Calculated properties

Q: What does PBEsol give for FeLa2O6Ti in #123?
A: The formation energy is -2.91 eV/atom.

Q: What does PBE give for K6Te4Zn in #186?
A: The formation energy is -0.96 eV/atom.

Task: estimate the PET-OMAD-S+D3(BJ) (machine-learned potential) result for ordered W0.25Mo0.75S1.5Te0.5 in #44.
Answer: formation energy -0.85 eV/atom

Task: estimate the PBEsol result for Mg7S4Se3 in #160.
Answer: formation energy -1.32 eV/atom

Task: estimate the AM05 result for CdMg2Se4Sn in #123 (remark: doubtful: it includes the strain energy of another functional's geometry).
Answer: formation energy -0.78 eV/atom

Q: What does MACE-MPA-0 (machine-learned potential) give for Ru7Co in Im-3m?
A: The formation energy is 0.57 eV/atom.

Task: estimate the PBE+D4 result for Na2S in Pnma.
Answer: formation energy -1.08 eV/atom
Experiment gives Na2S (Fm-3m) a formation enthalpy of -366.2 kJ/mol (298 K, evaluated thermochemical data).

Task: estimate the LAK result for Co7Ni in #25 (remark: doubtful: it includes the strain energy of another functional's geometry).
Answer: formation energy 0.01 eV/atom